At the r2SCANh level, C2F3N (Cmc21) (at 3 GPa) shows a calculated smallest direct gap of 8.351 eV.
At the optB88-vdW level, Li2O (Pnma) (at 12 GPa) shows a calculated smallest direct gap of 7.169 eV.
At the HSE level, SnPt2S4Se2 (P3m1) shows a calculated smallest direct gap of 1.622 eV and a median energy of the optical transitions of 3.696 eV.
According to r2SCAN0, ordered Al0.5Ga0.5Se (Cm) has a calculated smallest direct gap of 3.374 eV.
According to r²SCAN, silver metasilicate (P212121) (+0.75% (001) biaxial strain) has a calculated smallest direct gap of 1.016 eV.
As measured, unstrained CaCd2P2 (P-3m1) has a band gap of 1.58 eV (powder, photoluminescence). At the PBE0@PBE level, CaCd2P2 (P-3m1) (+2% biaxial strain in the (0001) plane, other dimensions held) shows a calculated smallest direct gap of 2.081 eV.
According to HSEsol, SrCa2N2 (P-3m1) has a calculated smallest direct gap of 2.873 eV.
According to HSE, Ba2SrLu4O9 (R32) (under 10 GPa) has a calculated smallest direct gap of 4.841 eV.